r²SCAN predicts that Hg3SSeTe in P3m1 has an elastic stiffness c44 of 10.73 GPa, a VRH Poisson's ratio of 0.378, a longitudinal acoustic velocity (polycrystalline average) of 2.902 km/s, a transverse acoustic velocity v$_T$ in polycrystalline form of 1.284 km/s and a Debye characteristic temperature from elastic data of 138.1 K.
SevenNet-0 (machine-learned potential) gives tetragonal FeMn$_2$CSn in P4/mmm an elastic stiffness c44 of 34.71 GPa.
PET-OMat-S (machine-learned potential) gives rhombohedral Sn$_2$Si$_2$CGe$_3$ in R3m an elastic stiffness c44 of 32.13 GPa, a VRH Poisson's ratio of 0.375 and a calculated Vickers hardness (empirical relation) of 2.452 GPa.
vdW-DF2 predicts that SrCuN in P63/mmc has an elastic stiffness c44 of 36.89 GPa, a VRH Poisson's ratio of 0.328, a longitudinal acoustic velocity (polycrystalline average) of 4.578 km/s, a transverse acoustic velocity v$_T$ in polycrystalline form of 2.317 km/s and a Debye characteristic temperature from elastic data of 301.8 K.
SevenNet-0 (machine-learned potential) predicts that Cd2AsBr in P3m1 has an elastic stiffness c44 of 1.88 GPa.
PET-OMat-S (machine-learned potential) predicts that trigonal PtNi$_2$Fe$_3$ in P3m1 has an elastic stiffness c44 of 38.76 GPa.
PET-OMat-S+D3(BJ) (machine-learned potential) gives InGa3Te4 in P3m1 an elastic stiffness c44 of 11.35 GPa and a VRH Poisson's ratio of 0.253.
SevenNet-0 (machine-learned potential) predicts that tetragonal La$_3$FeAl$_2$O$_9$ in P4/mmm has an elastic stiffness c44 of 100.5 GPa, a VRH Poisson's ratio of 0.271, a longitudinal acoustic velocity (polycrystalline average) of 6.958 km/s, a transverse acoustic velocity v$_T$ in polycrystalline form of 3.900 km/s and a Debye characteristic temperature from elastic data of 572.8 K.
MACE-MPA-0 (machine-learned potential) gives rhombohedral Ti$_4$FeIr$_2$Co in R-3m an elastic stiffness c44 of 52.36 GPa.
When NbAs (I41md) is measured, the Debye temperature is 450 K (Weyl semimetal phase, single crystal, calorimetric, thermal relaxation calorimetry). GGA-PBEsol predicts that NbAs in I41md has an elastic stiffness c44 of 81.10 GPa, a VRH Poisson's ratio of 0.279, a longitudinal acoustic velocity (polycrystalline average) of 6.077 km/s, a transverse acoustic velocity v$_T$ in polycrystalline form of 3.362 km/s and a Debye characteristic temperature from elastic data of 432.3 K.
PET-OMat-S+D3(BJ) (machine-learned potential) gives CdHgZnTe3 in P3m1 an elastic stiffness c44 of 12.11 GPa, a VRH Poisson's ratio of 0.346, a longitudinal acoustic velocity (polycrystalline average) of 3.049 km/s, a transverse acoustic velocity v$_T$ in polycrystalline form of 1.478 km/s and a Debye characteristic temperature from elastic data of 154.8 K.
SevenNet-0 (machine-learned potential) gives HfZrGe2O8 in I-4m2 an elastic stiffness c44 of 71.47 GPa, a VRH Poisson's ratio of 0.319, a longitudinal acoustic velocity (polycrystalline average) of 6.922 km/s, a transverse acoustic velocity v$_T$ in polycrystalline form of 3.572 km/s and a Debye characteristic temperature from elastic data of 519.4 K.
PET-MAD-S 1.6 (machine-learned potential) predicts that trigonal Zn$_2$HgSTe$_2$ in P3m1 has an elastic stiffness c44 of 19.14 GPa, a VRH Poisson's ratio of 0.316, a longitudinal acoustic velocity (polycrystalline average) of 3.502 km/s, a transverse acoustic velocity v$_T$ in polycrystalline form of 1.818 km/s and a Debye characteristic temperature from elastic data of 200.2 K.
MACE-MPA-0 (machine-learned potential) predicts that tetragonal ZnZrO$_2$Se in P4/mmm has an elastic stiffness c44 of 14.89 GPa.
PET-MAD-S 1.6 (machine-learned potential) gives trigonal Sn$_2$GeAl$_5$ in P3m1 an elastic stiffness c44 of 9.72 GPa, a VRH Poisson's ratio of 0.389, a longitudinal acoustic velocity (polycrystalline average) of 4.222 km/s, a transverse acoustic velocity v$_T$ in polycrystalline form of 1.802 km/s and a Debye characteristic temperature from elastic data of 215.2 K.
PET-OMat-S (machine-learned potential) predicts that tetragonal KNiO$_2$ in I-42d has an elastic stiffness c44 of 19.29 GPa, a VRH Poisson's ratio of 0.360, a longitudinal acoustic velocity (polycrystalline average) of 4.636 km/s, a transverse acoustic velocity v$_T$ in polycrystalline form of 2.169 km/s and a Debye characteristic temperature from elastic data of 292.8 K.